Computed values

r2SCAN predicts that BaAuSb (P63/mmc) has an incompressibility of 50 GPa.
r2SCAN gives cubic ZnTa<sub>2</sub>N<sub>4</sub> (Fd-3m) a formation energy per atom of -0.99 eV atom⁻¹.
r2SCAN predicts that orthorhombic CsRbGa<sub>2</sub>O(BO<sub>3</sub>)<sub>2</sub> (C222<sub>1</sub>) has a formation energy per atom of -2.29 eV atom⁻¹.
r²SCAN+rVV10 gives hexagonal InW<sub>2</sub>N<sub>3</sub> (P-6m2) a volumetric mass density of 12.27 g/cm^3, an energy relative to the most stable decomposition products of 1 meV atom⁻¹, a cohesive energy per atom of 6.15 eV atom⁻¹ and a total DOS at the Fermi energy of 0.23 per eV per atom.
r²SCAN+rVV10 gives tetragonal KAl(CN<sub>2</sub>)<sub>2</sub> (I-42d) a volumetric mass density of 2.01 g/cm^3, an energy relative to the most stable decomposition products of 7 meV atom⁻¹ and a cohesive energy per atom of 5.53 eV atom⁻¹.
r2SCAN predicts that rhombohedral Sc<sub>2</sub>WAl<sub>3</sub> (R-3m) has a formation energy per atom of -0.40 eV atom⁻¹.
r²SCAN+rVV10 gives orthorhombic Mg<sub>2</sub>CoN<sub>2</sub> (Cmme) a volumetric mass density of 4.02 g/cm^3, an energy relative to the most stable decomposition products of 28 meV atom⁻¹ and a cohesive energy per atom of 4.26 eV atom⁻¹.
r2SCAN predicts that monoclinic Y<sub>2</sub>IrO<sub>6</sub> (P2<sub>1</sub>/c) has a maximum local magnetic moment of 1.13 μ_B, a net magnetization of 0.00 T and a magnetic energy difference ΔE = E<sub>other</sub> − E<sub>FM</sub> (lowest-energy other order) of -30 meV per magnetic atom.
r²SCAN+rVV10 predicts that the (11-20) surface plane of hexagonal PdAuBi (P6<sub>3</sub>/mmc) (remark: perhaps lowered by a distortion) has a surface formation energy of 0.71 J/m².
r2SCAN predicts that orthorhombic Zn<sub>15</sub>PdTe<sub>15</sub> (Pmm2) has an incompressibility of 50 GPa.
HSE06 gives 27H-SiC a calculated direct band gap of 3.76 eV. Experiment gives SiC (3C, F-43m) a smallest direct gap of 6.0 eV (298 K).
r2SCAN predicts that Ti3Cu3O (Fd-3m) has a magnetization M of 0.20 Bohr magnetons per atom.
r2SCAN predicts that monoclinic Cd<sub>2</sub>ZnPSCl (Cc) has a mean atomic volume of 25.0 Å3/atom.
r2SCAN gives the (301) surface of Ca3Lu2Ge5 (Pnma) a surface formation energy of 0.91 J/m².
r²SCAN+U+rVV10 predicts that triclinic Fe<sub>17</sub>O<sub>18</sub> (P-1) has a mean atomic volume of 10.2 Å3/atom.
r2SCAN predicts that tetragonal LiZn<sub>2</sub>BO<sub>4</sub> (I-42m) has an elastic shear modulus of 64 GPa and a Young's modulus E of 169 GPa.
r2SCAN gives pyrochlore Pb<sub>4</sub>Ru<sub>4</sub>O<sub>13</sub> a calculated band gap of 0.00 eV. Experiment gives Pb2Ru2O6.5 (alloy, pyrochlore) a band gap of 0 eV (metallic, no gap).
r²SCAN+rVV10 gives orthorhombic BaLaYSnOS (Cmcm) a formation energy per atom of -2.05 eV atom⁻¹.
HSEsol gives triclinic Ag<sub>4</sub>PbMg<sub>7</sub>Ga<sub>4</sub>Se<sub>16</sub> (P1) a mean atomic volume of 25.6 Å3/atom.
r2SCAN predicts that cubic Cs<sub>2</sub>TaVN<sub>4</sub> (F-43m) has an elastic shear modulus of 42 GPa and a Young's modulus E of 113 GPa.
r²SCAN+rVV10 gives trigonal Sr<sub>9</sub>C<sub>28</sub>O<sub>6</sub> (P-3) a magnetization M of 0.00 Bohr magnetons per atom.
r2SCAN predicts that the (11-26) surface plane of rhombohedral GdCu<sub>5</sub>In (R-3m) has a work function φ of 3.88 eV.
r2SCAN predicts that triclinic Sr<sub>2</sub>La<sub>3</sub>In<sub>2</sub>TaO<sub>12</sub> (P-1) has a high-frequency dielectric constant ε<sub>∞</sub> (r2SCAN) of 4.28.
r²SCAN+rVV10 gives tetragonal HgCl<sub>2</sub> (P4<sub>2</sub>/mnm) a mean atomic volume of 27.5 Å3/atom. In the lab, HgCl2 (Pnma) shows a volume of 27.37 Å³/atom (diffraction).
a learned potential (on structures that it relaxed and DFT didn't) gives orthorhombic Li<sub>2</sub>FeO<sub>2</sub> (Immm) (ion: Li, by: vacancy, directions: 1) a Li vacancy migration barrier along the lowest-energy path (machine-learning potential) of 0.37 eV.
r2SCAN predicts that hexagonal Zr<sub>35</sub>Po (P-6m2) has a formation energy per atom of 0.00 eV atom⁻¹.
the study of adsorption in HSE06+D4 (starting from r²SCAN's structures) gives the (0001) surface plane of rhombohedral Ge<sub>10</sub>Si<sub>7</sub> (R-3m) (slab: large) a HSE06-D4 E<sub>ad</sub> of H of -0.22 eV.
r2SCAN gives tetragonal V<sub>5</sub>TcNi<sub>2</sub> (P-4m2) an incompressibility of 228 GPa.
r²SCAN with spin-orbit coupling, by independent particles and with the shift to HSE06's gap predicts that monoclinic LaTa<sub>3</sub>W<sub>2</sub>MoS<sub>12</sub> (P2<sub>1</sub>/m) (gap: HSE06, wavelength: 343, thickness: 500) has a variation of the optical absorption onset with polarisation (SOC included) of 0.14 eV, an α at 343 nm with spin–orbit interaction of 51.43 per μm, a maximum theoretical photovoltaic efficiency of a 500 nm thick absorber layer including spin-orbit coupling of 25.8 % and an IPA optical dielectric constant including spin-orbit interaction of 9.98.
r2SCAN gives trigonal Nb<sub>9</sub>O (P-3m1) a magnetization M of 0.00 Bohr magnetons per atom.
r²SCAN+U gives fluorite-type CoF<sub>2</sub> a magnetization M of 0.00 Bohr magnetons per atom.
PBEsol gives hexagonal Ta<sub>4</sub>AuC<sub>2</sub> (P6<sub>3</sub>/mmc) an incompressibility of 253 GPa.